{"formula": "LaSCl", "sg": "P4/nmm", "xc": "PBEsol", "average volume per atom [Å³ per atom]": 22.8, "experimental value": "LaSCl (Pbcm): volume = 28.01 Å³/atom (diffraction)"}
{"formula": "KHgAs", "sg": "P6₃/mmc", "xc": "PET-OMAD-S (machine-learned potential)", "E_form [eV per atom]": -0.36}
{"formula": "hexagonal NiTe", "xc": "r2SCAN", "remark": "doubtful", "Fermi velocity averaged over the Fermi surface [10⁵ m/s]": 4.772}
{"formula": "InGaP2", "sg": "P3m1", "xc": "LAK", "average volume per atom [Å³ per atom]": 23.8}
{"formula": "Ga2AlN3", "sg": "P3m1", "case": "+1% biaxial strain in the (0001) plane", "xc": "PET-OMAD-S (machine-learned potential)", "strain energy [meV per atom]": 2.919, "mean in-plane stress (negative in compression) [GPa]": 4.149}
{"formula": "β-brass (CuZn)", "case": "-1% biaxial strain in the (111) plane", "xc": "PBE", "DOS within ~0.2 eV of EF [states/eV per atom]": 0.241, "Fermi velocity averaged over the Fermi surface [10⁵ m/s]": 12.97}
{"formula": "rock-salt KF", "xc": "GW (G0W0@PBE)", "computed direct gap Eg,dir [eV]": 9.858, "experimental value": "band gap = 10.8 eV"}
{"formula": "ScInN₂", "sg": "P-4m2", "case": "+1% biaxial strain in the (001) plane", "xc": "PBE", "average volume per atom [Å³ per atom]": 15.4}
{"formula": "Ti₂Ga", "sg": "P6₃/mmc", "case": "-4.5% biaxial strain in the (0001) plane, other dimensions held", "xc": "PBEsol", "DOS within ~0.2 eV of EF [states/eV per atom]": 0.939, "isotropically averaged Drude plasma energy [eV]": 3.786, "ωp (basal plane) [eV]": 3.319, "unscreened plasma frequency along c [eV]": 4.581, "(ρλ)_avg over directions [10⁻¹⁶ Ω m²]": 10.35, "ab-plane ρ × λ [10⁻¹⁶ Ω m²]": 12.72}
{"formula": "TaW₃", "sg": "Pm-3m", "case": "on the lattice of TaCo3", "xc": "PBEsol", "remark": "without LO-TO splitting", "highest-frequency Γ mode without LO–TO splitting [cm-1]": 361}
{"formula": "antifluorite Mg2Sn", "sg": "Fm-3m", "case": "+3% biaxial strain in the (001) plane, other dimensions held", "xc": "WC+SOC", "DOS within ~0.2 eV of EF [states/eV per atom]": 0.105}
{"formula": "cubic K₃Sb", "sg": "Fm-3m", "xc": "PBEsol", "remark": "without LO-TO splitting", "highest-frequency Γ mode without LO–TO splitting [cm-1]": 119}
{"formula": "magnesite (MgCO₃)", "sg": "R-3c", "case": "+1.6% biaxial strain in the (10-10) plane", "xc": "PET-MAD-S 1.6 (machine-learned potential)", "strain energy [meV per atom]": 3.233, "mean in-plane stress (negative in compression) [GPa]": 3.359}
{"formula": "PbBr₂", "sg": "Fm-3m", "xc": "HSE06@PBE", "computed direct gap Eg,dir [eV]": 3.934, "experimental value": "PbBr2 (Pnma): band gap = 4.1 eV (8 K, two-photon excitation spectroscopy)"}
{"formula": "LiMgPdSb", "sg": "F-43m", "xc": "r2SCAN", "DOS within ~0.2 eV of EF [states/eV per atom]": 0.098}
{"formula": "anatase-type SnO₂", "sg": "I4₁/amd", "xc": "HSE06", "computed energy band gap [eV]": 3.27, "experimental value": "SnO2 (tetragonal, P42/mnm): band gap = 3.54 eV (300 K)"}
{"formula": "YHf₂B₆", "sg": "R-3m", "xc": "PET-OMAD-S (machine-learned potential)", "average volume per atom [Å³ per atom]": 10.4}
{"formula": "Na2HgO2", "sg": "I4/mmm", "case": "-1.5% biaxial strain in the (001) plane", "xc": "r2SCAN", "strain energy [meV per atom]": 2.531, "mean in-plane stress (negative in compression) [GPa]": -1.754}
{"formula": "chalcopyrite AlGaN₂", "xc": "PBEsol", "elastic stiffness coefficient c33 [GPa]": 280.4, "elastic stiffness coefficient c44 [GPa]": 165.5, "VRH Poisson's ratio": 0.258, "estimated Vickers hardness (empirical correlation) [GPa]": 16.97, "longitudinal sound speed in the polycrystalline material [km s⁻¹]": 8.520, "transverse wave speed cT in a polycrystalline solid [km s⁻¹]": 4.868}
{"formula": "BeCu", "sg": "R-3m", "xc": "PET-OMAD-S (machine-learned potential)", "longitudinal sound speed in the polycrystalline material [km s⁻¹]": 5.989, "transverse wave speed cT in a polycrystalline solid [km s⁻¹]": 3.272, "Debye temperature (elastic) [K]": 513.5}
{"formula": "SnSiO4", "sg": "I-4", "xc": "PBE0@PBE", "computed energy band gap [eV]": 5.90}
{"formula": "In4P3Bi", "sg": "P-43m", "xc": "PBE0", "computed energy band gap [eV]": 0.78}
{"formula": "L12 AuCu₃", "sg": "Pm-3m", "case": "at 8 GPa", "xc": "PBEsol", "remark": "doubtful", "Fermi velocity averaged over the Fermi surface [10⁵ m/s]": 8.314}
{"formula": "B2 ZrRu", "sg": "Pm-3m", "xc": "PBEsol", "average volume per atom [Å³ per atom]": 16.9, "experimental value": "volume = 17.21 Å³/atom (diffraction)"}
{"formula": "fluorite-type PtGa2", "sg": "Fm-3m", "case": "-2% biaxial strain in the (110) plane", "xc": "PBEsol", "total EPC strength λ": 0.686, "300 K electron mean free path [nm]": 7.554}
{"formula": "zinc-blende BeTe", "xc": "rSCAN", "average volume per atom [Å³ per atom]": 22.6}
{"formula": "MgCd₂Te₃", "sg": "P3m1", "xc": "PBEsol", "G_Hill [GPa]": 13.26, "Hill Young's modulus EH [GPa]": 35.80, "elastic stiffness coefficient c11 [GPa]": 61.64, "elastic stiffness coefficient c12 [GPa]": 31.37, "elastic stiffness coefficient c13 [GPa]": 27.16}
{"formula": "RuIr", "sg": "P-6m2", "xc": "optB88-vdW", "DOS within ~0.2 eV of EF [states/eV per atom]": 0.976, "Fermi velocity averaged over the Fermi surface [10⁵ m/s]": 5.107}
{"formula": "γ′-TaCo₃", "xc": "PBE", "DOS within ~0.2 eV of EF [states/eV per atom]": 0.909, "Fermi velocity averaged over the Fermi surface [10⁵ m/s]": 2.686}
{"formula": "rhombohedral KNbO₃", "sg": "R3m", "case": "at 6 GPa", "xc": "HSE06@PBE", "computed direct gap Eg,dir [eV]": 4.559}
{"formula": "NiRhAl₂", "sg": "P4/mmm", "xc": "PET-OMAD-S (machine-learned potential)", "G_Hill [GPa]": 72.31, "Hill Young's modulus EH [GPa]": 190.4, "elastic stiffness coefficient c11 [GPa]": 245.1, "elastic stiffness coefficient c12 [GPa]": 119.5, "elastic stiffness coefficient c13 [GPa]": 155.9, "elastic stiffness coefficient c33 [GPa]": 202.1}
{"formula": "CdZnS₂", "sg": "P-4m2", "case": "+2.4% biaxial strain in the (001) plane, other dimensions held", "xc": "PBEsol", "strain energy [meV per atom]": 9.315, "mean in-plane stress (negative in compression) [GPa]": 3.187}